Calculated properties

compound; symmetry; system; theory; atomic volume [Å³ per atom]; observed
cubic silicon diarsenide; -; -; GGA-PBEsol; 18.2; volume 18.21 Å³/atom (diffraction)
V3ZnC2; P63/mmc; -; optB86b-vdW; 10.9; -
LiRb2AsF6; Fm-3m; -; GGA-PBEsol; 14.6; -
Pt2Sc3; P-3m1; -; PET-MAD-S 1.6 (machine-learned potential); 20.3; -
AgAlTi2; P4/mmm; -; HSE; 16.4; -
HgBa2O3; R-3m; -; MACE-MPA-0 (machine-learned potential); 23.4; -
TaCuAg2Te4; P-42m; at 3 GPa; r²SCAN; 27.9; -
GaSbSSe2; P3m1; -; HSE06+D3(BJ); 22.4; -
W2V2Ge3Si5; P4mm; -; SevenNet-l3i5 (machine-learned potential); 13.8; -
Cd6ZnS2Se5; R3m; -; PET-OMAD-S (machine-learned potential); 26.3; -
Ga5N4Sb; I-4m2; -; r²SCAN; 14.4; -
Sc2YN3; Immm; -; LDA; 11.9; -